| Compound | Space group | Theory | Remark | Result | measured |
|---|---|---|---|---|---|
| SrMnCoP2 | P4/nmm | r2SCAN meta-GGA | - | calculated bandgap 0.00 eV | - |
| LuRuO3 | Pnma | r2SCAN meta-GGA | - | calculated minimum direct band gap 0.36 eV | - |
| CoLiPO4 | No. 74 | r2SCAN+U | - | volume 9.1 Å^3/atom | CoLiPO4 (Pnma): volume = 10.11 Å³/atom (300 K, diffraction) |
| ordered GdGa0.5Al1.5 | No. 166 | r2SCAN meta-GGA | - | bulk elastic modulus 82 GPa | - |
| Pr10Si6O20CN6 | No. 1 | HSE06 hybrid DFT | 4f levels left out | calculated minimum direct band gap 4.61 eV | - |
| WU2CaO10 | No. 1 | r2SCAN meta-GGA | - | G-modulus 43 GPa; Young's modulus 110 GPa | - |
| NbLi3SeS3 | No. 217 | HSEsol | - | magnetization M 0.00 μB per atom | - |
| KTaF6 | Cmcm | GGA-PBE | - | ρ_calc 2.51 g/cm3; energy relative to competing phases 12 meV per atom; cohesive energy (E_coh) 5.27 eV per atom | - |